Calculated properties

r2SCAN meta-GGA run on Mg2Pd2Al (space group Immm), +1.5% uniaxial strain along [001] finished: lattice constant a = 4.001 Å, lattice constant b = 5.531 Å, lattice constant c = 7.898 Å, density = 5.481 g/cm³, mean distance to the nearest neighbour = 2.592 Å, shortest distance from Al to its first shell of neighbours = 2.454 Å
r2SCAN meta-GGA run on CGaHfTa (space group P-3m1, #164), +1% (11-20) biaxial strain finished: lattice constant a = 3.214 Å, lattice constant c = 13.84 Å, density = 11.93 g/cm³, mean distance to the nearest neighbour = 2.378 Å, shortest distance from Hf to its first shell of neighbours = 2.240 Å, longest distance from Hf to its first shell of neighbours = 2.255 Å
DFT (PBEsol) run on BInSb2 (space group P-4m2, #115), uniaxial strain ∥ [001]: +0.8% finished: lattice constant a = 4.042 Å, lattice constant c = 6.221 Å, density = 6.031 g/cm³, mean distance to the nearest neighbour = 2.464 Å, shortest distance from In to its first shell of neighbours = 2.762 Å, longest distance from In to its first shell of neighbours = 2.762 Å
HSE06+D3 run on InSiTe3 (space group P-31m, #162), +2.4% (0001) biaxial strain finished: lattice constant a = 7.219 Å, lattice constant c = 7.194 Å, density = 5.377 g/cm³, mean distance to the nearest neighbour = 2.580 Å, shortest distance from Te to its first shell of neighbours = 2.521 Å, longest distance from Te to its first shell of neighbours = 2.521 Å
HSE06 hybrid DFT run on beta-bismuth tetratitanate finished: lattice constant a = 14.71 Å, lattice constant b = 3.760 Å, lattice constant c = 10.16 Å, density = 6.325 g/cm³, mean distance to the nearest neighbour = 1.933 Å, β of the conventional cell = 132.8 ° [observed: Bi2Ti4O11 (C2/c): density = 6.1 g/cm³ (single crystal, pycnometric)]
r2SCAN meta-GGA run on Ni2PdPt (space group Cmmm, #65) finished: lattice constant a = 5.408 Å, lattice constant b = 7.160 Å, lattice constant c = 2.695 Å, density = 13.33 g/cm³, mean distance to the nearest neighbour = 2.617 Å, mean distance from Ni to its 12 nearest neighbours = 2.645 Å
r2SCAN meta-GGA run on Sc2O2S (space group P-3m1) finished: lattice constant a = 3.541 Å, lattice constant c = 6.268 Å, density = 3.757 g/cm³, mean distance to the nearest neighbour = 2.233 Å, shortest distance from O to its first shell of neighbours = 2.112 Å, longest distance from O to its first shell of neighbours = 2.154 Å
r²SCAN+rVV10 run on FRuS (space group P3m1, #156) finished: lattice constant a = 3.391 Å, lattice constant c = 4.573 Å, density = 5.546 g/cm³, mean distance to the nearest neighbour = 2.233 Å
r2SCAN meta-GGA run on CaCdCu4O6 (space group Pmm2, #25), +3% (100) biaxial strain finished: lattice constant a = 3.970 Å, lattice constant b = 10.31 Å, lattice constant c = 3.661 Å, density = 5.569 g/cm³, mean distance to the nearest neighbour = 1.948 Å, longest distance from Cu to its first shell of neighbours = 1.992 Å
r2SCAN meta-GGA run on SrCa5Se6 (space group C2/m) finished: lattice constant a = 7.342 Å, lattice constant b = 12.72 Å, lattice constant c = 7.341 Å, density = 3.916 g/cm³, mean distance to the nearest neighbour = 2.957 Å, β of the conventional cell = 109.5 °
r2SCAN meta-GGA run on Al3AsGaSb3 (space group R3m, #160), uniaxial strain ∥ [1-100]: +3% finished: lattice constant a = 4.363 Å, lattice constant c = 41.66 Å, density = 4.370 g/cm³, mean distance to the nearest neighbour = 2.595 Å, shortest distance from Ga to its first shell of neighbours = 2.644 Å, longest distance from Ga to its first shell of neighbours = 2.668 Å
r2SCAN meta-GGA run on F6In2Zr (space group C2/m, #12), uniaxial strain ∥ [100]: -2% finished: lattice constant a = 6.733 Å, lattice constant b = 7.623 Å, mean distance to the nearest neighbour = 2.120 Å, shortest distance from In to its first shell of neighbours = 2.490 Å, longest distance from In to its first shell of neighbours = 2.563 Å
r2SCAN meta-GGA run on HfMnAu4 (space group P4/mmm), at 8 GPa finished: lattice constant a = 3.427 Å, lattice constant c = 8.616 Å, density = 16.76 g/cm³, mean distance to the nearest neighbour = 2.796 Å, shortest distance from Hf to its first shell of neighbours = 2.831 Å, longest distance from Hf to its first shell of neighbours = 2.933 Å
r2SCAN meta-GGA run on Co2In3 (space group P-3m1, #164) finished: lattice constant a = 4.402 Å, lattice constant c = 5.315 Å, density = 8.606 g/cm³, mean distance to the nearest neighbour = 2.630 Å
r2SCAN meta-GGA run on zincblende gallium(III) antimonide finished: lattice constant a = 6.131 Å, density = 5.518 g/cm³, mean distance to the nearest neighbour = 2.655 Å, mean distance from Ga to its 4 nearest neighbours = 2.655 Å [observed: a = 6.092 Å (zincblende, 298 K), density = 5.62 g/cm³ (zincblende)]
HSE06 hybrid DFT run on IMgO6Tl (space group P312, #149), at 8 gigapascals finished: lattice constant a = 5.096 Å, lattice constant c = 4.567 Å, density = 7.300 g/cm³, mean distance to the nearest neighbour = 1.915 Å, shortest distance from O to its first shell of neighbours = 1.857 Å, longest distance from O to its first shell of neighbours = 2.009 Å
r2SCAN meta-GGA run on CuMg2Ni (space group P4/mmm, #123) finished: lattice constant a = 3.037 Å, lattice constant c = 6.258 Å, density = 4.915 g/cm³, mean distance to the nearest neighbour = 2.640 Å
HSE06 hybrid DFT run on BaMnOS (space group P21/m, #11) finished: lattice constant a = 4.089 Å, lattice constant b = 6.158 Å, lattice constant c = 6.791 Å, density = 4.894 g/cm³, mean distance to the nearest neighbour = 2.330 Å, β of the conventional cell = 107.5 °
r²SCAN+D3(BJ) run on BiMoSb (space group I4/mmm, #139), +1% (001) biaxial strain finished: lattice constant a = 3.263 Å, lattice constant c = 28.47 Å, density = 9.351 g/cm³, mean distance to the nearest neighbour = 2.870 Å, shortest distance from Mo to its first shell of neighbours = 2.661 Å, longest distance from Mo to its first shell of neighbours = 3.263 Å
DFT (PBEsol) run on As2Ga3N (space group P3m1, #156), at 3 gigapascals finished: lattice constant a = 3.696 Å, lattice constant c = 9.176 Å, density = 5.705 g/cm³, mean distance to the nearest neighbour = 2.181 Å, shortest distance from As to its first shell of neighbours = 2.340 Å, longest distance from As to its first shell of neighbours = 2.423 Å
r2SCAN meta-GGA run on Au2PSr (space group I-4m2, #119) finished: lattice constant a = 4.379 Å, lattice constant c = 9.612 Å, density = 9.235 g/cm³, mean distance to the nearest neighbour = 2.616 Å
r2SCAN meta-GGA run on calcium scandium oxide (space group Cmcm, #63) finished: lattice constant a = 3.111 Å, lattice constant b = 10.28 Å, lattice constant c = 10.36 Å, density = 3.888 g/cm³, mean distance to the nearest neighbour = 2.112 Å [observed: CaSc2O4 (Pnma): density = 3.89 g/cm³]
r²SCAN+D3(BJ) run on Pt2Se5TeTi (space group Cm, #8) finished: lattice constant a = 6.269 Å, lattice constant b = 10.96 Å, lattice constant c = 6.402 Å, density = 7.627 g/cm³, mean distance to the nearest neighbour = 2.509 Å, β of the conventional cell = 108.1 °
r2SCAN meta-GGA run on AgCa (space group Cmcm, #63) (remark: doubtful: the k-mesh, or the interpolation on it, may be too coarse) finished: lattice constant a = 4.108 Å, lattice constant b = 11.30 Å, lattice constant c = 4.614 Å [observed: a = 4.058, b = 11.457, c = 4.654 Å (diffraction, on the paper's own axes)]